Simulation summary

When B1 NaCl is calculated with revTPSS, the longitudinal sound velocity is 4.54 km/s, the speed of sound (shear) is 2.66 km/s and the Debye temperature θ$_D$ is 309 K. As measured, it has a longitudinal speed of sound of 4.666 km/s (isotropic speed), a transverse speed of sound of 2.612 km/s (B1 rock salt, 300 K, ultrasonic measurement on single crystals) and a Debye temperature of 280 K (calorimetric, Debye fit near T = 0.3 theta).